Simulation summary

Crystal & Symmetry & Case & Theory & Remark & Result & experiment \\
\hline
C16H4Cl4N4 & P-1 & +1% biaxial strain in the (001) plane, other dimensions held & rVV10 & - & E_strain 0.343 meV atom⁻¹; mean biaxial stress (tension positive) 0.436 GPa & - \\
Ir6TaW & P-6m2 & +1% biaxial strain in the (0001) plane & SevenNet-0 (machine-learned potential) & - & atomic volume 15.2 Å3/atom & - \\
Co4Ta & I4/m & - & r2SCAN meta-GGA & - & density of electronic states g(E) within roughly 0.2 eV on either side of the Fermi level 0.798 states/eV per atom; electron spin polarization in an energy window around EF -51.17 %; largest local magnetic moment (spin contribution) 1.596 μ_B & - \\
O6Sc2TiV & R3 & - & HSE06 hybrid DFT & not the ground state & net magnetic moment μ 0.30 μB per atom & - \\
In2O4Sr & C2/m & on the lattice of SrBi2O4 & GW (G0W0@r²SCAN) & - & calculated E_gap 1.87 eV & unstrained In2O4Sr (tunnel structure, Pnma): band gap 3.6 eV \\
TaNbCN & R-3m & +3.6% uniaxial strain along [0001] & TPSS & - & density of electronic states g(E) within roughly 0.2 eV on either side of the Fermi level 0.288 states/eV per atom & - \\
SrSc2O4 & Ama2 & - & SevenNet-l3i5+D3(BJ) (machine-learned potential) & - & lowest optical phonon frequency at Γ (imaginary shown as negative) -49.99 1/cm & - \\
PdS2Se4V2 & C2/m & - & r²SCAN+D3(BJ) & - & atomic volume 19.1 Å3/atom & - \\
IrSnZr & P-62m & - & r2SCAN meta-GGA & - & density of electronic states g(E) within roughly 0.2 eV on either side of the Fermi level 0.179 states/eV per atom & - \\
Bi2Te3 & Fmm2 & - & rev-vdW-DF2 & - & atomic volume 35.8 Å3/atom & Bi2Te3 (R-3m): volume 33.87 Å³/atom (diffraction) \\
Au3Co4CuNi2Pt6 & P1 & - & DFT (PBEsol) & - & density of electronic states g(E) within roughly 0.4 eV on either side of the Fermi level 0.961 states/eV per atom; electron spin polarization in an energy window around EF -53.02 %; largest local magnetic moment (spin contribution) 1.933 μ_B & - \\
NbRu6Si5 & Cmmm & - & HSE03 & - & calculated E_gap 0.00 eV & - \\
AgCoLa2 & P4/mmm & - & PET-OMat-S (machine-learned potential) & - & atomic volume 24.7 Å3/atom & - \\
KH2PO3Se & Cm & - & mBJ & - & electron effective mass m* 0.87 m_0 & - \\
La2AsSe & Fmmm & - & HSE06 hybrid DFT & - & calculated E_gap 0.00 eV & - \\
AgAl3Eu & I4mm & - & r2SCAN meta-GGA & - & net magnetic moment μ 1.39 μB per atom & - \\
O8Pt3 & R-3 & -1% biaxial strain in the (0001) plane & DFT-LDA & - & density of electronic states g(E) within roughly 0.4 eV on either side of the Fermi level 0.594 states/eV per atom; E_strain 2.024 meV atom⁻¹; mean biaxial stress (tension positive) -3.571 GPa & - \\
C12H16CdN2S8 & C2/m & - & r²SCAN+D3(BJ) & - & atomic volume 13.6 Å3/atom & - \\
tetragonal scheelite BiO4V & - & - & MS-PBEl & doubtful: it includes the strain energy of another functional's geometry & ΔEf -1.84 eV atom⁻¹ & - \\
Cr2GaN & R-3m & - & DFT (PBEsol) & - & atomic volume 10.9 Å3/atom & - \\
FeS6V2 & C2/m & +2% uniaxial strain along [010] & r²SCAN+D3(BJ) & - & density of electronic states g(E) within roughly 0.2 eV on either side of the Fermi level 0.315 states/eV per atom; E_strain 1.694 meV atom⁻¹; uniaxial stress (+ tensile, − compressive) 1.998 GPa & - \\
F6HoKRb2 & I4/m & - & HSE06 hybrid DFT & - & net magnetic moment μ 0.40 μB per atom & - \\
CdCu2Sc4Zn & R-3m & +1.5% biaxial strain in the (0001) plane & r²SCAN+D3(BJ)-ATM & - & atomic volume 18.7 Å3/atom & - \\
Cr3Cu2S8Ta & R-3m & spins up-up-down & DFT (PBEsol) & - & average nearest-neighbour interatomic distance 2.266 Å & - \\